CaO2 (calcium dioxide) (Cmcm) / PBEsol+D3 (remark: without LO-TO splitting) / ω_max(Γ): 880 cm-1
CaLa2Zn3 (P4/mmm) / HISS (remark: without LO-TO splitting) / ω_max(Γ): 164 cm-1
Ir4Sb4Se3S (R3) / r²SCAN (remark: without LO-TO splitting) / ω_max(Γ): 328 cm-1
Sr3Al2O6 (tristrontium aluminate) (I4/mmm) / r²SCAN (remark: without LO-TO splitting) / ω_max(Γ): 739 cm-1
titanium platinum silicide (TiPtSi) (F-43m), at a pressure of 6 GPa / PBEsol (remark: without LO-TO splitting) / ω_max(Γ): 313 cm-1
Pb4ZnS4Te (Imm2) / LDA (remark: without LO-TO splitting) / ω_max(Γ): 265 cm-1
Rb5AgSOTe (P4mm) / r²SCAN (remark: without LO-TO splitting) / ω_max(Γ): 545 cm-1
IrCuZnGa (I-4m2) / r²SCAN (remark: without LO-TO splitting) / ω_max(Γ): 210 cm-1
BaHfAs2O8 (C2/m) / r²SCAN (remark: without LO-TO splitting) / ω_max(Γ): 960 cm-1
potassium lutetium tantalum oxide (K3LuTa2O8) (P-3m1) / PBEsol (remark: without LO-TO splitting) / ω_max(Γ): 907 cm-1
LaGaSe2 (P21), +1% biaxial strain in the (001) plane / r²SCAN (remark: without LO-TO splitting) / ω_max(Γ): 220 cm-1
Al6P5As (P-4m2) / PBEsol (remark: without LO-TO splitting) / ω_max(Γ): 473 cm-1
Ti-Zn-Bi compound TiZnBi (I4/mmm) / HSE06 (remark: without LO-TO splitting) / ω_max(Γ): 273 cm-1
CsBrF2 (Pnnm), +1% biaxial strain in the (010) plane / r²SCAN (remark: without LO-TO splitting) / ω_max(Γ): 449 cm-1
Ga3AlN2Sb2 (Cmm2) / PBEsol (remark: without LO-TO splitting) / ω_max(Γ): 681 cm-1
Sr4Mg2BiAsSb2 (Pm), fixed Ba4Mg2BiAsSb2 cell / HSE06 (remark: without LO-TO splitting) / ω_max(Γ): 264 cm-1
Hf-Nb-Al compound Hf3NbAl2 (P-3m1) / PBEsol (remark: without LO-TO splitting) / ω_max(Γ): 315 cm-1
cesium sodium thallium chloride (CsNa2TlCl4) (P2/m) / HSE06 (remark: without LO-TO splitting) / ω_max(Γ): 168 cm-1
Ba3Hg2Cd2As4 (P-3m1) / HSE06 (remark: without LO-TO splitting) / ω_max(Γ): 161 cm-1
Ti-V-Mn compound Ti2V3Mn (R-3m) / r²SCAN (remark: without LO-TO splitting) / ω_max(Γ): 374 cm-1
Ba4SbCl5 (Immm) / MACE-MPA-0 (machine-learned potential) (remark: without LO-TO splitting) / ω_max(Γ): 171 cm-1
barium strontium magnesium arsenide (BaSr3Mg2As4) (Cm), +1.5% [001] uniaxial strain, lateral dimensions fixed / r²SCAN (remark: without LO-TO splitting) / ω_max(Γ): 273 cm-1
LiHg2BSe4 (I-4), -1.5% (001) biaxial strain / PBEsol (remark: without LO-TO splitting) / ω_max(Γ): 582 cm-1
zinc aluminate spinel (Fd-3m), uniaxial strain ∥ [111]: -1.5% / r²SCAN (remark: without LO-TO splitting) / ω_max(Γ): 789 cm-1 [observed: unstrained ZnAl2O4 (Fd-3m): highest zone-centre phonon = 758 cm⁻¹ (single crystal, Raman)]
InGa2P2As (I-4m2), at a pressure of 2 GPa / GFN1-xTB (tight binding) (remark: without LO-TO splitting) / ω_max(Γ): 352 cm-1
CrB-type YGe / PET-OMAD-S (machine-learned potential) (remark: without LO-TO splitting) / ω_max(Γ): 207 cm-1
ordered GaP0.5As0.5 (P3m1) / HSE06 (remark: without LO-TO splitting) / ω_max(Γ): 384 cm-1
nickel tin fluoride (NiSnF6) (R-3) / PBEsol (remark: without LO-TO splitting) / ω_max(Γ): 575 cm-1
ordered Sr0.5Ca0.5Sb2 (P-1), -0.5% (001) biaxial strain / r²SCAN (remark: without LO-TO splitting) / ω_max(Γ): 175 cm-1
sanmartinite (zinc tungsten oxide), uniaxial strain ∥ [010]: -2% / PBEsol (remark: without LO-TO splitting) / ω_max(Γ): 884 cm-1 [observed: unstrained ZnWO4 (wolframite, monoclinic, P2/c): highest zone-centre phonon = 908 cm⁻¹ (powder, 300 K, Raman scattering)]
Hg6S2Se3Te (P3m1) / PET-OMat-S (machine-learned potential) (remark: without LO-TO splitting) / ω_max(Γ): 238 cm-1
K4H2ClBr (P2/m), -1.5% (001) biaxial strain / PET-OMat-S (machine-learned potential) (remark: without LO-TO splitting) / ω_max(Γ): 596 cm-1